Simulation summary

high-temperature clinoenstatite (magnesium metasilicate) / GGA-PBE / V/N: 11.2 Å³/atom [experiment: MgSiO3 (Pbca): volume = 10.42 Å³/atom (diffraction)]
MgZnSi2O6 (#146), under 6 GPa / GGA-PBEsol / V/N: 8.7 Å³/atom
In4PAs3 (#160), ε_biax = +3% in the (0001) plane / LAK / V/N: 30.4 Å³/atom
Ti8C5 (#166), ε_biax = +3% in the (0001) plane / PET-MAD-S 1.6 (machine-learned potential) / V/N: 13.0 Å³/atom
hexagonal Ni2In, under 1.5 GPa / r²SCAN / V/N: 13.5 Å³/atom [experiment: Ni2In (P63/mmc) at ambient pressure: volume = 13.56 Å³/atom (diffraction)]
ZrNbCN (#123) / MACE-MPA-0 (machine-learned potential) / V/N: 11.8 Å³/atom
Al2Ge4O11 (P-1) / PET-OMat-S+D3(BJ) (machine-learned potential) / V/N: 14.0 Å³/atom
Mo2SSe3 (#156) / GFN1-xTB (tight binding) (remark: doubtful: it relaxed to a cell whose proportions differ from the given one's by over 8%) / V/N: 19.6 Å³/atom
HfSnS2Se2 (#156) / PBE+D3(BJ) / V/N: 23.5 Å³/atom
In4PAs2Sb (#6), uniaxial [010] strain of -2% / MACE-MPA-0 (machine-learned potential) / V/N: 30.1 Å³/atom
Ba2ZrTiO6 (P4/mmm), at 16 GPa / PET-OMAD-S (machine-learned potential) / V/N: 12.5 Å³/atom
MoSeTe (#160), ε_biax = -2.4% in the (0001) plane / optB86b-vdW / V/N: 22.0 Å³/atom
LiNi6Ag2F18 (P321) / PBE+U / V/N: 11.8 Å³/atom
Pb3HfTi2O9 (Cmmm), at 2 GPa / PET-MAD-S 1.6 (machine-learned potential) / V/N: 12.7 Å³/atom
AlB3N2P2 (#156) / GFN1-xTB (tight binding) / V/N: 13.3 Å³/atom
lithium metathioborate (#122) / RPBE / V/N: 15.4 Å³/atom
RuAl5 (#38) / MACE-MPA-0 (machine-learned potential) / V/N: 15.1 Å³/atom
C3Si7 (R3m) / PET-MAD-S 1.6 (machine-learned potential) / V/N: 13.4 Å³/atom
ZrMoS3Te (#156) / LDA / V/N: 20.0 Å³/atom
NiSbTe4 (#10) / GGA-PBEsol / V/N: 25.9 Å³/atom
ZrSi3O8 (P3m1) / r2SCAN+rVV10 / V/N: 19.7 Å³/atom
Zn2NCl (#156), ε_biax = +1% in the (0001) plane / PBE+D3(BJ) / V/N: 16.8 Å³/atom
Cu4ClI3 (#8), under 1 GPa / GFN1-xTB (tight binding) / V/N: 27.0 Å³/atom
WMo3S8 (#25), under 4.5 GPa / PBE+D3(BJ) / V/N: 16.2 Å³/atom
Ni3Au3Sn2 (#6), ε_biax = +1% in the (001) plane / GGA-PBE / V/N: 16.6 Å³/atom
WMoN2 (P3m1), -3% biaxial strain in the (10-10) plane / LDA / V/N: 11.3 Å³/atom
aluminium orthophosphate (#82) / SevenNet-l3i5 (machine-learned potential) / V/N: 16.3 Å³/atom [experiment: volume = 12.94 Å³/atom (diffraction)]
K3ClI2 (#164), ε_biax = +1.2% in the (11-20) plane / r²SCAN / V/N: 40.3 Å³/atom
rock-salt titanium(III) nitride (#225), ε_biax = +1% in the (110) plane / RPBE / V/N: 9.9 Å³/atom [experiment: unstrained TiN (Fm-3m): volume = 9.49 Å³/atom (diffraction)]
W2Mn3Si (#194) / GGA-PBEsol / V/N: 12.4 Å³/atom
Sm2V2Ni3Ge3 (#72) / GGA-PBE / V/N: 17.2 Å³/atom
LiSn2SbBr8 (P4mm) / rev-vdW-DF2 / V/N: 39.4 Å³/atom